DFT results

Within PET-OMat-S (machine-learned potential), ThCr2Si2-type GdIr₂Si₂ ((001) plane strained biaxially by -2%) is found to have a V/N of 16.4 Å3/atom.
half-Heusler LiMgBi was studied in PBEsol, where its V/N equals 25.6 Å3/atom.
Au1 Cu5 (space group #123) was studied in r²SCAN, where its V/N equals 12.5 Å3/atom.
C3 Lu2 N6 (space group #167) was studied in r2SCAN+SOC, where its V/N equals 15.2 Å3/atom. Experiment gives C3 Lu2 N6 (R-3c) a volume of 15.13 Å³/atom (293 K, diffraction).
Pd1 Rh2 (space group #164) was studied in LDA, where its V/N equals 13.6 Å3/atom.
Within SG4, Sr4SnTe5 (space group I4/mmm) (-0.75% uniaxial strain along [001]) is found to have a V/N of 34.9 Å3/atom.
Within r²SCAN, LiIn2NbO6 (space group R3) is found to have a V/N of 12.1 Å3/atom.
Within PBEsol+D3(BJ), sodium thioarsenate (Na₃AsS₄) (space group #31) is found to have a V/N of 25.5 Å3/atom.
O1 Sb1 Se1 (space group #139) was studied in HSE06, where its V/N equals 19.0 Å3/atom.
Al2 As3 In2 Sb1 (space group #115) (+1.5% [001] uniaxial strain) was studied in PBEsol, where its V/N equals 26.9 Å3/atom.
Cd3 Se3 Te1 Zn1 (space group #6) was studied in HSE06, where its V/N equals 29.0 Å3/atom.
Within HISS, CaGa2S2Te2 (space group C2) is found to have a V/N of 29.0 Å3/atom.